HSE06 with 50% exact exchange run on SnTe (No. 166), share: 50 finished: HSE06 band gap with 50% exact exchange = 0.07 eV [measured: SnTe (Fm-3m): band gap 0.2 eV]